| crystal | space group | system | method | remark | result | experiment |
|---|---|---|---|---|---|---|
| hexagonal AlCu | P-6m2, #187 | +2% uniaxial strain along [1-100], other dimensions held | DFT-LDA | - | density of states within about 0.2 eV of the Fermi level 0.234 states/eV per atom; mean Fermi velocity 8.306 10⁵ m/s; energy relative to the unstrained cell 2.897 meV/atom; uniaxial stress, positive in tension 3.658 GPa | - |
| monoclinic CSi$_7$ | Cm, #8 | -1.5% biaxial strain in the (001) plane | GGA-PBE | - | density of states within about 0.2 eV of the Fermi level 0.053 states/eV per atom | - |
| rhombohedral ordered In$_{0.5}$Ga$_{0.5}$P$_{0.25}$Sb$_{0.75}$ | R3m, #160 | - | GGA-PBEsol | doubtful | density of states within about 0.2 eV of the Fermi level 0.032 states/eV per atom | - |
| tetragonal YPt$_2$Ga$_2$ | I4/mmm, #139 | -4.5% biaxial strain in the (110) plane, other dimensions held | RPBE | - | density of states within about 0.2 eV of the Fermi level 0.488 states/eV per atom | - |
| monoclinic PdNi$_3$Si$_4$ | Pm, #6 | - | GGA-PBEsol | - | density of states within about 0.2 eV of the Fermi level 0.279 states/eV per atom | - |
| trigonal Cr$_3$Ta$_3$C$_4$ | P-3m1, #164 | at 5 GPa | GGA-PBEsol | - | density of states within about 0.2 eV of the Fermi level 0.760 states/eV per atom; spin polarisation near the Fermi level 4.25 %; largest spin moment on one atom 0.777 μB | - |
| cubic ZrRu$_3$C | Pm-3m, #221 | - | LDA+SOC | - | density of states within about 0.2 eV of the Fermi level 0.319 states/eV per atom | - |
| CsCl-type CuZr | - | -3% biaxial strain in the (111) plane | GGA-PBEsol | - | density of states within about 0.2 eV of the Fermi level 1.319 states/eV per atom; mean Fermi velocity 3.110 10⁵ m/s; largest spin moment on one atom 0.004 μB; energy relative to the unstrained cell 18.12 meV/atom; mean in-plane stress, positive in tension -5.771 GPa | - |
| rhombohedral NbSe$_2$ (niobium(IV) selenide) | R3m, #160 | on the lattice of NbS2 | PBE+D3(BJ) | - | density of states within about 0.2 eV of the Fermi level 0.772 states/eV per atom; mean Fermi velocity 2.824 10⁵ m/s; Drude plasma energy (mean over directions) 3.180 eV; Drude plasma energy (in the basal plane) 3.819 eV; Drude plasma energy (along c) 1.087 eV; resistivity times mean free path, ρλ (mean over directions) 15.36 10⁻¹⁶ Ω m² | NbSe2 (P63/mmc): plasma energy = 2.71 eV (in the basal plane, from the integrated optical conductivity, on a single crystal), plasma energy = 1.21 eV (along c, from the integrated optical conductivity, on a single crystal); unstrained NbSe2 (P63/mmc): plasma energy = 2.71 eV (in the basal plane, conductivity sum rule to 8) |
| orthorhombic CoNi$_3$B$_2$ | Fmm2, #42 | - | r2SCAN meta-GGA | - | density of states within about 0.2 eV of the Fermi level 0.579 states/eV per atom; spin polarisation near the Fermi level -16.38 %; largest spin moment on one atom 1.342 μB | - |
| orthorhombic PtNiSi$_2$ | Pmn2$_1$, #31 | +1.5% uniaxial strain along [010], other dimensions held | RPBE | - | density of states within about 0.2 eV of the Fermi level 0.276 states/eV per atom | - |
| rhombohedral Zr$_3$O | R-3c, #167 | +1% uniaxial strain along [0001] | GGA-PBE | doubtful | density of states within about 0.2 eV of the Fermi level 0.442 states/eV per atom | - |
| C11b moly disilicide | - | at 4 GPa | GGA-PBEsol | - | density of states within about 0.2 eV of the Fermi level 0.085 states/eV per atom | - |
| AlB2-type TaB2 | P6/mmm | at 2 GPa | GGA-PBE | - | density of states within about 0.2 eV of the Fermi level 0.351 states/eV per atom; mean Fermi velocity 8.531 10⁵ m/s; Drude plasma energy (mean over directions) 9.083 eV; Drude plasma energy (in the basal plane) 8.947 eV; Drude plasma energy (along c) 9.349 eV; resistivity times mean free path, ρλ (mean over directions) 5.788 10⁻¹⁶ Ω m² | - |
| half-Heusler MgCuBi | F-43m | +1.5% biaxial strain in the (110) plane | PW91 | - | density of states within about 0.2 eV of the Fermi level 0.199 states/eV per atom; mean Fermi velocity 7.500 10⁵ m/s | - |
| cubic Ta (elemental tantalum) | Fm-3m, #225 | - | GGA-PBE | - | density of states within about 0.2 eV of the Fermi level 1.196 states/eV per atom; mean Fermi velocity 5.633 10⁵ m/s | - |
| monoclinic PtNiGe$_2$ | P2$_1$/m, #11 | - | PW91 | - | density of states within about 0.2 eV of the Fermi level 0.349 states/eV per atom | - |
| MoRh | R-3m | +2% biaxial strain in the (0001) plane | r2SCAN meta-GGA | - | density of states within about 0.2 eV of the Fermi level 0.881 states/eV per atom; mean Fermi velocity 6.091 10⁵ m/s | - |
| tetragonal FePdNi$_2$ | P4/mmm, #123 | - | LDA (VWN) | - | density of states within about 0.2 eV of the Fermi level 0.839 states/eV per atom; spin polarisation near the Fermi level -63.33 %; largest spin moment on one atom 2.964 μB | - |
| GdLiAl3 | I4mm | - | PW91 | doubtful | density of states within about 0.2 eV of the Fermi level 0.255 states/eV per atom; spin polarisation near the Fermi level -19.90 % | - |
| β-cobalt metal | - | - | GGA-PBE | - | density of states within about 0.2 eV of the Fermi level 1.188 states/eV per atom; mean Fermi velocity 3.698 10⁵ m/s; spin polarisation near the Fermi level -74.43 %; shear modulus (Hill average) 101.7 GPa; Young's modulus (Hill average) 262.8 GPa; elastic constant C11 292.8 GPa | Young's modulus = 199.7 GPa (β (fcc), 298 K), C11 = 225 GPa (298 K); Co (P63/mmc): shear modulus = 77.5 GPa (0 K) |
| tetragonal Nb$_2$AuCuSi$_4$ | P-4m2, #115 | - | GGA-PBEsol | - | density of states within about 0.2 eV of the Fermi level 0.181 states/eV per atom | - |
| tetragonal YBaCuMnO$_5$ | P4mm, #99 | - | GGA-PBEsol | - | density of states within about 0.2 eV of the Fermi level 0.229 states/eV per atom; spin polarisation near the Fermi level 67.13 %; largest spin moment on one atom 3.294 μB | - |
| PdNb$_2$S$_3$Se$_3$ | - | 2D sheet | WC | - | density of states within about 0.2 eV of the Fermi level 0.175 states/eV per atom | - |